* AuInSe2 (#9): r²SCAN ΔEf -0.45 eV per atom
* laffittite (AgHgAsS3): HSE calculated bandgap 2.02 eV; vs measured: band gap = 1.9 eV (powder)
* BaGa4O7 (#15): r²SCAN max. principal κL (300 K, BTE, r2SCAN) 6.23 W/m-K
* BaSr3Ti4O12 (#107): r²SCANh mean atomic volume 12.1 Å³ per atom
* CuHg2AlTe4 (I-4), temperature: 900, bands: hse06, carriers: electrons, doping: 19: strained cells' levels (r²SCAN, without spin-orbit coupling) deformation potential Ξ of the conduction band 6.2 eV
* PtIn6Ga2O8 (Fm-3m): Boltzmann equation in r²SCAN coherence fraction κC/(κP + κC) at 300 K from r2SCAN BTE calculations 4.00 %, lattice thermal conductivity anisotropy ratio κ_max/κ_min at 300 K (BTE, r2SCAN) 1.00, κ_lat along the lowest-conductivity axis (T = 300 K, BTE, r²SCAN) 11.53 W/m-K, mean phonon Γ/ω (r2SCAN, 300 K) 2.1 %, mean κ_lat at T = 300 K obtained by solving the phonon Boltzmann equation with r2SCAN force constants 11.53 W/m-K
* Ge2Te3 (#162): Boltzmann equation in the hybrid HSE06+D3 (remark: relaxed again to a c axis 8% shorter than its try's) off-diagonal share of the lattice thermal conductivity at 300 K in an HSE06 BTE calculation 6.70 %, mean frequency-normalised phonon linewidth at 300 K from HSE06 Boltzmann transport 2.27 %
* Nb2AuAl3 (#194): r²SCAN, for the best-conducting or the mean polarisation (remark: above a zero of ε1 at 0.44 eV that is too damped to count) Epl of the lowest plasmon mode (best-conducting or average polarization) 19.03 eV
* Cd3BeS4 (I-42m): AMSET without the carriers' screening of phonons (r²SCAN's bands fitted to HSE06's, with spin-orbit coupling) μp at 900 K from AMSET 4 cm²/Vs, maximum p-type power factor at 900 K from AMSET 14.1 μW/(cm K²), Seebeck coefficient calculated with AMSET at 900 K and a hole concentration of 10¹⁹ cm⁻³ 547 μV K⁻¹, peak p-type ZT at 900 K with an assumed lattice thermal conductivity 0.79, hole drift mobility along the second-best axis at T = 900 K from AMSET 4 cm²/Vs, 1/τ_POP (holes, pure crystal, 900 K) 377.7 per ps
* Li4GeO4 (Cmcm): Boltzmann equation in r²SCAN coherence fraction κC/(κP + κC) at 300 K from r2SCAN BTE calculations 6.00 %, lattice thermal conductivity anisotropy ratio κ_max/κ_min at 300 K (BTE, r2SCAN) 1.39, κ_lat along the lowest-conductivity axis (T = 300 K, BTE, r²SCAN) 8.90 W/m-K, average frequency-normalised phonon linewidth at 300 K (Boltzmann transport, r2SCAN) 2.00 %, mean phonon thermal conductivity at 300 K calculated with the r2SCAN functional 10.39 W/m-K
* Ce2Pt8P (Amm2): r²SCAN density 15.38 g/cm3, energy above the convex hull of competing phases -48 meV atom⁻¹, E_coh 6.15 eV per atom, total DOS at the Fermi energy 0.68 per eV per atom
* 1H-CaAlSi: r²SCAN r2SCAN resistivity of a square wire of width 8 nm at 300 K, including any spin-orbit correction 50.7 uOhm cm, electron Drude lifetime τD at T = 300 K from r2SCAN, with spin–orbit correction if any 5.6 fs, phonon-limited resistivity at 77 K from the Ziman formula (r2SCAN, including any spin-orbit correction) 9.16 uOhm cm, unscreened free-carrier plasma energy (r2SCAN meta-GGA, any SOC correction included) 4.34 eV, r2SCAN phonon-limited temperature coefficient of resistivity α at 300 K with any correction for spin-orbit coupling 0.352 % per K, ρ_max/ρ_min over crystal directions 3.14